HISS gives the (100) surface of Cd2Zn3SSe4 [C2, no. 5] (9.1 Å thick) a computed E_gap of 2.29 eV.
MVS gives a neutral Va_Sb center (next to 1 Al and 3 Ga) in Ga3AlP2Sb2 [Pm, no. 6] (cell size N_atoms = 32) a total spin moment per cell of 0.996 μ_B and a maximum spin magnetic moment on a single atom of 0.224 μ_B.
PBEsol+DMFT predicts that Ba2TaRuO6 [P4/mmm, no. 123] has a max. long-lived d moment (PM state) of 0.511 μ_B and a max. instantaneous d moment of 1.355 μ_B.
DFT-LDA gives a neutral Va_In center (next to 1 As and 3 Sb) in In3Al4AsSb6 [R3m, no. 160] (cell size N_atoms = 42) (remark: doubtful: the moment doesn't fit the electron count, so bands are partly filled on this k-mesh) a total spin moment per cell of 0.563 μ_B and a maximum spin magnetic moment on a single atom of 0.195 μ_B.
MS-PBEl predicts that a two-dimensional crystal of ZrPtSSe3 [Cm, no. 8] (2 monolayers) (remark: doubtful) has an ionization potential (IP) of 5.15 eV.
r2SCAN+D4 gives a Si_Bi center in Ba3BiO [R-3m, no. 166] (1 out of 7) a substitution energy of 1.57 eV.
GAM predicts that a Lu_In center in chalcopyrite CuInS2 (1 out of 8) (remark: doubtful: it includes the strain energy of another functional's geometry) has a substitution energy of -2.12 eV.
r2SCAN+D3(BJ) gives a two-dimensional crystal of MoReS2Se2 [Pm, no. 6] (2 monolayers) a work function φ of 4.38 eV.
HSE gives the (11-20) surface of Sc4Pt3Ga [R-3m] (4.6 Å film) a computed E_gap of 0.00 eV.
r2SCAN+SOC predicts that a Ga_B center in CsB2TaO6 [Pmn21, no. 31] (Ga doping level: 25%) has a computed widest gap in the density of states around E_F of 3.700 eV and a computed energy of the lowest unoccupied state relative to the highest occupied state of 3.700 eV.
PBEsol+DMFT predicts that CaNiGe [P4/nmm, no. 129] has a max. long-lived d moment (PM state) of 0.094 μ_B, a max. instantaneous d moment of 0.975 μ_B and a mass enhancement factor of 1.200.
r²SCAN predicts that a neutral S vacancy (site 1 of 3) in HfSn3S7Se [R3m] (24-atom cell, from the pure elements) has a formation energy of 1.73 eV.
r2SCAN+SOC gives an Al_Ge center (site 1 of 11) in SnGe11 [Pm, no. 6] (1 out of 44) (remark: doubtful: it includes the strain energy of another functional's geometry) a substitution energy of 0.07 eV.
r²SCAN gives the (001) surface of V2MoO6 [P42/mnm] (8.2 Å film) a work function φ of 4.29 eV.
PET-OMAD-S+D3(BJ) (machine-learned potential) gives a S_Te center (site 3 of 5) in Sb4SeTe5 [Cm, no. 8] (1 out of 15) a substitution energy of -0.23 eV.
PET-OMAD-S+D3(BJ) (machine-learned potential) predicts that a Bi_Sn center (site 4 of 7) in MgSn7O8 [I4mm, no. 107] (1 out of 14) has a substitution energy of 1.12 eV.
r²SCAN gives the (100) surface of CoNi3Cu2 [Pmn21, no. 31] (7.4 Å thick) a surface energy of 2.22 J/m².
DFT-LDA predicts that the (110) surface of ScZr4N5 [I4/m] (15.2 Å film) has a computed E_gap of 0.00 eV.
PET-OMAD-S (machine-learned potential) predicts that Pd8AuSn2 [C2/m] has a bulk modulus of 163 GPa.
r²SCAN gives the (110) surface of MoCo3Al2 [P4/mmm] (3.9 Å film) (remark: doubtful: it includes the strain energy of another functional's geometry) a surface energy of 2.45 J/m².
PET-OMat-S+D3(BJ) (machine-learned potential) gives a neutral Va_Se center in Mo2S2SeTe [P-6m2, no. 187] (36-atom host supercell, chemical potentials taken from the elemental phases) a formation energy of 3.15 eV.
r²SCAN predicts that a neutral Va_Ba center (9-fold site) in Ba3Sc2O7 [I4/mmm, no. 139] (cell size N_atoms = 60) (remark: doubtful: a missing or small moment may come from starting with too little spin, or none) has a N(E) within ~0.4 eV of E_F of 1.013 states/eV per atom.
DFT-LDA gives a neutral Nb_i center in ScAlNb2O8 [Cm, no. 8] (36-atom host supercell, chemical potentials taken from the elemental phases) (remark: doubtful: it includes the strain energy of another functional's geometry) a formation energy of 1.83 eV.
Stillinger-Weber (force field) gives Cd2SeS [Pmc21] a V/N of 26.2 Å^3/atom.
Measurements on undoped In3GaAs4 (alloy, F-43m) find a band gap of 0.57 eV (13 K, photoluminescence). HISS predicts that an Al_Ga center in In3GaAs4 [Amm2, no. 38] (1 out of 4) has a computed widest gap in the density of states around E_F of 1.026 eV and a computed energy of the lowest unoccupied state relative to the highest occupied state of 1.026 eV.
GGA-PBEsol gives the (110) surface of Mg8Pt2Ni [C2/m] (12.8 Å film) a surface energy of 1.08 J/m².
GGA-PBEsol gives BaSr3Cd4Sb4Br4 [Pm, no. 6] (remark: doubtful: the gap is so narrow that the bands may be inverted) a m_h* (harmonic average over directions) of 0.240 m₀.
In the lab, Al0.8Ga0.2Sb (alloy, F-43m) shows a band gap of 1.49 eV (300 K, cast ingot, p-type 8.6e17 to 2.8e18 cm-3, optical). vdW-DF-cx predicts that GaAl4Sb5 [I-4, no. 82] has a computed widest gap in the density of states around E_F of 1.188 eV and a computed energy of the lowest unoccupied state relative to the highest occupied state of 1.188 eV.
M08-HX predicts that a Mn_Cu center in 3R-CuGaO2 (Mn doping level: 25%) has a total spin moment per cell of 4 μ_B and a maximum spin magnetic moment on a single atom of 3.889 μ_B.
AM05 gives MgCoGe [P4/nmm, no. 129] a N(E) within ~0.4 eV of E_F of 0.617 states/eV per atom.
r²SCAN predicts that the (010) surface of ScIn2GaN4 [C2/m, no. 12] (8.0 Å thick) has a nearest-neighbor distance averaged over all atoms of 2.128 Å, a slab thickness between the outermost nuclei of 6.473 Å and a minimum atomic pair distance r_min of 2.007 Å.
DFT-LDA predicts that a neutral Va_N center (site 3 of 3) in Zr4N3 [R3m, no. 160] (Zr-rich environment, 28 atoms per supercell) (remark: doubtful: it includes the strain energy of another functional's geometry) has a formation energy of -0.43 eV.